## ordered Sn0.25Ge0.75Br2 [P-6m2]
DFT (LDA) results
computed smallest direct gap: 1.994 eV

## LiPbI3 [Pm-3m]
PET-OMAD-S (machine-learned potential) results
formation energy: -0.67 eV per atom

## Al2PtRh [P4/mmm]
DFT (PBE) results
lowest optical phonon at the zone centre (negative if imaginary): 95.65 cm⁻¹

## delta-niobium(III) nitride, at 4 GPa
DFT (r2SCAN) results
volume: 10.6 Å³ per atom
observed: NbN (Fm-3m) at ambient pressure: volume = 10.50 Å³/atom (diffraction)

## O4TaTi [Cmmm]
DFT (PBE) results
density of states within about 0.2 eV of the Fermi level: 0.524 states/eV per atom
spin polarisation near the Fermi level: 58.09 %
largest spin moment on one atom: 0.504 μB

## SeSnTe, two-dimensional crystal
DFT (PBEsol) results
formation energy: 0.03 eV per atom

## 2H-WTe2 [P63/mmc], +1.6% biaxial strain in the (0001) plane
rev-vdW-DF2 results
strain normal to the (0001) plane: -0.798 %

## cadmium diphosphide [I4_122], +1.5% shear strain between [110] and [001]
WC results
hole mass (harmonic mean over directions): 0.546 m_e

## sinoite (disilicon dinitride oxide), -1% uniaxial strain along [100]
PET-OMat-S (machine-learned potential) results
remark: without LO-TO splitting
highest zone-center phonon: 1064 cm⁻¹

## Mo3N4Zr [P2/m]
DFT (PBE) results
volume: 10.6 Å³ per atom

## Zn3GaN [Pm-3m]
DFT (PBEsol) results
volume: 14.0 Å³ per atom

## AlBiO4 [P3_221]
DFT (PBE) results
formation energy: -1.48 eV per atom

## Ga2NP [Cm], +1.5% uniaxial strain along [001], other dimensions held
PET-OMAD-S (machine-learned potential) results
energy relative to the unstrained cell: 2.120 meV/atom
uniaxial stress, positive in tension: 2.863 GPa

## O4SiW [F-43m], at 1.5 GPa
DFT (PBE) results
volume: 22.4 Å³ per atom

## Ba2CrSi2O8 [Pba2]
PBE+U results
volume: 14.9 Å³ per atom

## calcium hafnium oxide [Pm-3m], on the lattice of CaTiO3
DFT (PBE) results
hole mass (harmonic mean over directions): 0.539 m_e